Simulation summary

Task: estimate the r2SCAN result for the (10-10) face of K4ZnSb2 (potassium zinc antimonide) in R-3m (6.9 Å film).
Answer: theoretical energy band gap 0.00 eV

Task: estimate the r2SCAN+D3(BJ) result for Y substituting for Pt (site 2 of 3) in tetragonal Pt3Al in P4/mbm (1 in 24).
Answer: DOS within ~0.4 eV of EF 0.416 states/eV per atom

Task: estimate the HSE06 result for the (100) face of InGaAl3P5 (indium gallium aluminum phosphide) in Imm2 (5.9 Å film).
Answer: theoretical energy band gap 1.05 eV

Q: What does r2SCAN give for the (001) face of intermetallic MnIr2Ni6 in P-1 (10.8 Å film) (remark: not the ground state)?
A: The DOS within ~0.2 eV of EF is 0.869 states/eV per atom, the spin polarization near EF is -38.31 % and the largest atomic spin magnetic moment is 3.503 μB.

Q: What does HSE12s give for a neutral native Ba interstitial in intermetallic Ba2Ag3ZnAl4 in P-4m2 (30-atom cell)?
A: The DOS within ~0.4 eV of EF is 0.436 states/eV per atom.

Task: estimate the rVV10 result for FeNb2S6 (iron niobium sulfide) in C2/m.
Answer: DOS within ~0.2 eV of EF 0.324 states/eV per atom, spin polarization near EF -46.37 % and largest atomic spin magnetic moment 2.171 μB

Q: What does r2SCAN give for a neutral native Mn interstitial in RbMnO6I in P312 (27-atom cell)?
A: The total spin magnetic moment of the cell is 16 μB and the largest atomic spin magnetic moment is 4.524 μB.

Task: estimate the r2SCAN result for YZn2Ga2 in I4/mmm (remark: doubtful: differences from other cells or methods may come from unequal k-meshes, smearings or other settings).
Answer: DOS within ~0.4 eV of EF 0.235 states/eV per atom

Q: What does r2SCAN+rVV10 give for the (001) surface of Hf2CrN3 in I4/mmm (6.6 Å film)?
A: The DOS within ~0.2 eV of EF is 0.264 states/eV per atom, the spin polarization near EF is 8.14 % and the largest atomic spin magnetic moment is 3.127 μB.

Task: estimate the PET-OMAD-S (machine-learned potential) result for Cs2TeCl4Br2 in I4/mmm.
Answer: C44 6.70 GPa, Hill-averaged Poisson ratio 0.258, polycrystalline longitudinal elastic wave velocity vl 2.139 km s⁻¹, transverse elastic wave velocity in the polycrystal 1.221 km s⁻¹ and θD^el 125.9 K

Q: What does PBEsol give for the (110) face of Sb3Te2Se2 in C2/m (12.2 Å film)?
A: The theoretical energy band gap is 0.00 eV.

Q: What does HSE06 give for the (001) face of In2Se (indium selenide) in Cmcm (6.0 Å film) (remark: doubtful: it includes the strain energy of another functional's geometry)?
A: The surface energy σ is 0.22 J/m2.

Task: estimate the HSE12 result for In2Sb4O8BrCl in I4/mmm.
Answer: 50th-percentile optical transition energy 7.091 eV

Q: What does r2SCAN give for a neutral Ga-on-Ir antisite in intermetallic IrZnGa4 in I4/mcm (24-atom cell, from the pure elements)?
A: The formation enthalpy is 1.79 eV.

Task: estimate the r2SCAN result for a neutral Au interstitial in Sr2Au3Bi in Fmmm (36-atom cell).
Answer: maximum host-atom displacement 0.452 Å

Task: estimate the r2SCAN result for Cl substituting for Se in Ga2Se2Te in I4_1md (1 in 12).
Answer: energy of substitution 0.96 eV

Q: What does r2SCAN give for a neutral vacancy on the F sublattice (site 1 of 2) in Sr6N2OF3 in C2/m (36-atom cell)?
A: The DOS within ~0.4 eV of EF is 0.252 states/eV per atom.

Task: estimate the HSE06 result for Cr2O3 (chromium oxide) in Immm (remark: not the ground state).
Answer: theoretical energy band gap 2.79 eV
In the lab, Cr2O3 (R-3c) shows a band gap of 3.4 eV.

Q: What does SevenNet-l3i5 (machine-learned potential) give for the (100) face of BaFe2Se4 (barium iron selenide) in I4/m (11.5 Å film)?
A: The surface energy σ is 0.07 J/m2.

Q: What does r2SCAN+rVV10 give for neutral N at an interstitial site in Ca3AsP2 in P-62m (36-atom cell)?
A: The theoretical widest gap in the density of states around EF is 0.351 eV and the theoretical gap between the highest occupied and lowest unoccupied levels is 0.128 eV.

Task: estimate the HSE06 result for the (100) face of intermetallic Pt4Ni3Ga in I4/mmm (9.6 Å film) (remark: doubtful: the cells may be in different spin or electronic states, so their differences needn't come from the stated change).
Answer: DOS within ~0.2 eV of EF 0.293 states/eV per atom, spin polarization near EF -7.61 % and largest atomic spin magnetic moment 1.383 μB

Q: What does LDA give for a slab cut parallel to the (100) plane of intermetallic Mg2ScSn3 (about 9 Å thick ({110} on the underlying tetragonal axes), with Zn for the outermost Mg)?
A: The electron work function is 4.32 eV.

Q: What does PBEsol give for RbSmC2O6 in C2/c?
A: The a is 8.687 Å, the unit-cell parameter b is 9.701 Å, the unit-cell edge length c is 7.124 Å, the crystallographic density Dx is 4.202 g/cm³, the average nearest-neighbor distance is 1.550 Å and the lattice angle β of the conventional cell is 110.4 °.

Q: What does SOGGA give for Si substituting for In (site 3 of 3) in In3GaAl4As8 (indium gallium aluminum arsenide) in Cm (1 in 6) (remark: doubtful)?
A: The total spin magnetic moment of the cell is 0.347 μB and the largest atomic spin magnetic moment is 0.044 μB.